compound & symmetry & case & experimental value & functional & remark & highest-frequency Γ mode without LO–TO splitting [cm-1] \\
\hline
HfSiCSn & P3m1 & - & - & MACE-MPA-0 (machine-learned potential) & without LO-TO splitting & 716 \\
ScInGa2O6 & R3 & (0001) plane strained biaxially by +0.8% & - & DFT (PBE) & without LO-TO splitting & 609 \\
2H-germanium & - & sheared by +3.6% between the [11-20] and [0001] axes & unstrained Ge (4-layer polytype, P63/mmc): highest zone-centre phonon = 299 cm⁻¹ (powder, Raman) & DFT (PBE) & without LO-TO splitting & 282 \\
MgZnAl4O8 & Cm & - & - & rigid-ion Morse (force field) & without LO-TO splitting & 865 \\
WC-type niobium nitride & - & (0001) plane strained biaxially by -0.5% & - & r2SCAN meta-GGA & without LO-TO splitting & 540 \\
RuFeTe2Se2 & P2/m & +0.5% biaxial strain in the (100) plane & - & PET-OMat-S (machine-learned potential) & without LO-TO splitting & 279 \\
ReMoO6 & P6/mmm & - & - & PET-OMAD-S (machine-learned potential) & without LO-TO splitting & 965 \\
Mg2HfGeO6 & R3 & - & - & SevenNet-0 (machine-learned potential) & without LO-TO splitting & 668 \\
ZrN & P63/mmc & - & - & DFT (PBEsol) & without LO-TO splitting & 643 \\
zirconium molybdate (ZrMo2O8) & P-3m1 & (0001) plane strained biaxially by -1.5% & - & PBE+D3(BJ) & without LO-TO splitting & 999 \\
2H-copper gallium oxide & - & biaxially strained by +3% in the (0001) plane, cell otherwise fixed & unstrained CuGaO2 (rhombohedral delafossite, R-3m): highest zone-centre phonon = 729 cm⁻¹ (Raman spectroscopy) & PET-OMAD-S+D3(BJ) (machine-learned potential) & without LO-TO splitting & 722 \\
wurtzite boron phosphide & - & - & BP (zinc blende, F-43m): highest zone-centre phonon = 794 cm⁻¹ (300 K, Raman scattering) & DFT (PBE) & without LO-TO splitting & 796 \\